Formula & Space group & Case & measured & Functional & Remark & Result \\
\hline
silica & C2221 & uniaxial [001] strain of +3% & unstrained SiO2 (P42/mnm): optical gap = 8.75 eV (single crystal, 290 K, optical absorption threshold) & LAK & - & computed smallest direct gap 5.963 eV \\
Ge3N8Si3 & Pm & -0.5% (100) biaxial strain & - & SevenNet-l3i5 (machine-learned potential) & - & volume per atom 12 Å³/atom \\
AsBInN & P3m1 & - & - & rev-vdW-DF2 & doubtful: the cell's symmetry or starting geometry may have kept it from a lower structure & volume per atom 14 Å³/atom \\
violarite (FeNi2S4) & - & +1.5% (111) biaxial strain & unstrained FeNi2S4 (Fd-3m): volume = 15.14 Å³/atom (diffraction) & CHGNet 0.3.0 (machine-learned potential) & - & volume per atom 15 Å³/atom \\
cobalt(II) telluride & P63/mmc & -0.75% (0001) biaxial strain & - & PBE & - & DOS at E_F 0.835 states/eV per atom; E_strained − E_unstrained 1.284 meV atom⁻¹; ⟨σ_∥⟩ (tension positive) -1.623 GPa \\
Ba2MnO6Ti & Fm-3m & - & - & SevenNet-l3i5 (machine-learned potential) & not the ground state; without LO-TO splitting & highest Γ-point phonon frequency 612 cm⁻¹ \\
Al2AsGaSb2 & Pm & under +0.75% shear between [010] and [100] & - & HSE06@PBE & - & computed smallest direct gap 1.047 eV \\
PrMnSn4 & P2/m & - & - & PBE & - & volume per atom 26 Å³/atom \\
Cl4Cs6O & R-3c & +2% biaxial strain in (0001), no Poisson relaxation & - & HSE06 & - & computed energy gap 3.0 eV \\
OSSn & P213 & uniaxial [110] strain of +3% & - & rev-vdW-DF2 & doubtful: the gap is so narrow that the bands may be crossed or inverted & computed energy gap 0.1 eV \\
GaTi3 & I4/mmm & - & - & PBEsol & - & DOS within ~0.2 eV of E_F 0.922 states/eV per atom; mean carrier speed at the Fermi energy 2.493 10⁵ m/s; Hill-averaged shear modulus G_H 67.27 GPa; VRH-averaged elastic modulus E 171.5 GPa; energy difference ΔE with respect to the P63/mmc phase 13.16 meV atom⁻¹; Hill-averaged Poisson ratio 0.275 \\
AlGaP2 & P-4m2 & uniaxial [100] strain of +1.5% & - & PBE & - & softest optical mode frequency at q = 0 (negative if unstable) 123.4 cm⁻¹ \\
IrNiSi2 & Pmm2 & -1% (001) biaxial strain & - & PBEsol & - & DOS within ~0.2 eV of E_F 0.280 states/eV per atom; mean carrier speed at the Fermi energy 5.473 10⁵ m/s; E_strained − E_unstrained 2.724 meV atom⁻¹; ⟨σ_∥⟩ (tension positive) -3.634 GPa \\
CsGeI2Br & Pmmm & +2% biaxial strain in the (001) plane & - & PBEsol & - & lattice parameter along the a axis 4.423 Å; lattice constant b 5.524 Å; c lattice constant 7.877 Å; D_calc 4.653 g/cm^3; mean distance to the closest neighbouring atom 3.095 Å; minimum first-shell coordination distance d_min of Cs 3.938 Å \\
HfN2Nb & P4/mmm & uniaxial [100] strain of -1% & - & PBEsol & - & DOS within ~0.2 eV of E_F 0.418 states/eV per atom; σ (uniaxial, tension positive) -2.756 GPa \\
AgFeF4 & Cmmm & -1% uniaxial strain along [100] & - & PBE+U & - & volume per atom 15 Å³/atom \\
C6Si5Sn & Cm & -3.6% biaxial strain in (001), no Poisson relaxation & - & r2SCAN & - & harmonic average of the effective mass of holes over crystal directions 0.776 m₀; E_strained − E_unstrained 51.70 meV atom⁻¹; ⟨σ_∥⟩ (tension positive) -21.99 GPa \\
MgO4Sn2Zn & Pmmm & - & - & PBE & - & DOS within ~0.2 eV of E_F 0.273 states/eV per atom \\
Al2Cu4Pt & R3m & - & - & PET-OMAD-S (machine-learned potential) & - & enthalpy of formation -0.1 eV atom⁻¹ \\
AsIn2P & P-4m2 & - & - & GFN1-xTB (tight binding) & without LO-TO splitting & highest Γ-point phonon frequency 326 cm⁻¹ \\
Ba3O9SnTi2 & P4/mmm & +0.8% (100) biaxial strain & - & rigid-ion Morse (force field) & - & E_strained − E_unstrained 1.274 meV atom⁻¹; ⟨σ_∥⟩ (tension positive) 1.903 GPa \\
Zr2GeSiS2 & P-4m2 & -0.8% biaxial strain in the (001) plane & - & PET-OMat-S (machine-learned potential) & - & volume per atom 17 Å³/atom \\
hexagonal Na3Sb & P63/mmc & -1.5% biaxial strain in the (0001) plane & unstrained Na3Sb (P63/mmc): volume = 29.48 Å³/atom (diffraction) & PBEsol & - & volume per atom 28 Å³/atom \\
MgO2Zn & Cmmm & +1.6% biaxial strain in (001), no Poisson relaxation & - & PBE & - & E_strained − E_unstrained 4.458 meV atom⁻¹; ⟨σ_∥⟩ (tension positive) 3.400 GPa \\
Fe3Pt & P4/mmm & - & Fe3Pt (Pm-3m): ordered moment = 2.7 μB (for Fe) & PW91 & - & DOS within ~0.2 eV of E_F 0.995 states/eV per atom; mean carrier speed at the Fermi energy 2.510 10⁵ m/s; spin polarisation near the Fermi level -53.19 %; maximum local spin moment 2.727 μ_B \\
SnZnTe2 & I4/mcm & - & - & PBE & - & D_calc 6.346 g/cm^3; mean distance to the closest neighbouring atom 3.061 Å; lattice parameter along the a axis 7.893 Å; c lattice constant 7.381 Å; Te-site bond length averaged over the 14 nearest neighbours 3.614 Å \\
h-BN & P63/mmc & +3% uniaxial strain along [0001], other dimensions held & - & GLLB-SC & doubtful & harmonic average of the effective mass of holes over crystal directions 1.031 m₀ \\
CoCu & P63/mmc & - & - & SevenNet-0 (machine-learned potential) & - & C44 39.92 GPa; Hill-averaged Poisson ratio 0.347; polycrystalline longitudinal sound velocity 4.931 km s⁻¹; transverse sound velocity v_t of the polycrystalline aggregate 2.384 km s⁻¹; Debye temperature derived from elastic moduli 354.2 K \\
C4ScTi3 & Cmmm & +1.5% (010) biaxial strain & - & TPSS & - & DOS within ~0.2 eV of E_F 0.276 states/eV per atom \\
NiPtSi & F-43m & - & - & r2SCAN & without LO-TO splitting & highest Γ-point phonon frequency 370 cm⁻¹ \\
RbCeOSe & Pmm2 & +2.4% biaxial strain in the (001) plane & - & SevenNet-l3i5 (machine-learned potential) & - & E_strained − E_unstrained 6.378 meV atom⁻¹; ⟨σ_∥⟩ (tension positive) 1.268 GPa \\
GaInN4Sc2 & P3m1 & P3m1 configuration, 10% heteroatomic pairs & - & RPBE & doubtful: it includes the strain energy of another functional's geometry & enthalpy of formation -0.7 eV atom⁻¹ \\